First-principles data

PBE+U gives Hf2ZrTiS8 (I-4) a volume per atom of 20.6 A^3/atom.
GFN1-xTB (tight binding) predicts that TiC (titanium carbide) (P6$_3$/mmc) (-1% biaxial strain in the (10-10) plane) has a volume per atom of 11.5 A^3/atom. Experiment gives unstrained TiC (Fm-3m) a volume of 10.13 Å³/atom (diffraction).
MS2 predicts that S (P3121) has a volume per atom of 30.2 A^3/atom. Experimentally, S (Fddd) has a volume of 26.15 Å³/atom (293 K, diffraction).
r2SCAN meta-GGA gives KLaTi$_2$O$_6$ (potassium lanthanum titanium oxide) (I$\bar{4}$2m) a volume per atom of 11.9 A^3/atom.
PBE+U predicts that EuNi$_9$Si$_4$ (europium nickel silicide) (I4/mcm) has a volume per atom of 12.5 A^3/atom.
LDA+U gives cubic LaAlO$_3$ (Pm$\bar{3}$m) a volume per atom of 10.5 A^3/atom. In experiments on LaAlO3 (Pm-3m), the volume is 11.08 Å³/atom (diffraction).
PET-MAD-S 1.6+D3(BJ) (machine-learned potential) gives cubic Na$_3$PS$_4$ (+4.5% uniaxial strain along [111]) a volume per atom of 20.5 A^3/atom. In experiments on unstrained Na3PS4 (P-421c), the volume is 21.44 Å³/atom (300 K, diffraction).
DFT-LDA predicts that InGa$_3$P$_4$ (indium gallium phosphide) (R3m) (-2.4% uniaxial strain along [1-100]) has a volume per atom of 20.7 A^3/atom.
revTPSS predicts that HfGeSi$_2$O$_8$ (Pmmm) has a volume per atom of 9.6 A^3/atom.
LAK predicts that Nb$_3$Ti$_2$N$_5$ (niobium titanium nitride) (I4/mmm) has a volume per atom of 10.6 A^3/atom.
DFT (PBE) gives MgZnGe$_4$O$_{10}$ (Amm2) a volume per atom of 11.1 A^3/atom.
MEAM (force field) gives MnCo4Ni3 (P-4m2) (-2% uniaxial strain along [001]) a volume per atom of 11.1 A^3/atom.
DFT (PBE) predicts that PtSi (platinum silicide) (Pm$\bar{3}$m) has a volume per atom of 14.6 A^3/atom. As measured, PtSi (Pnma) has a volume of 14.95 Å³/atom (diffraction).
DFT-LDA gives HgF$_2$ (mercury fluoride) (Fm$\bar{3}$m) (at 2.5 GPa) a volume per atom of 13.3 A^3/atom. In the lab, HgF2 (Fm-3m) at ambient pressure shows a volume of 14.17 Å³/atom (diffraction).
r2SCAN meta-GGA predicts that hcp K (P63/mmc) has a volume per atom of 76.3 A^3/atom. In the lab, K (Im-3m) shows a volume of 75.62 Å³/atom (diffraction).
MACE-MPA-0 (machine-learned potential) predicts that Sr$_2$GaNbO$_6$ (strontium gallium niobium oxide) (P4/mmm) has a volume per atom of 13.0 A^3/atom.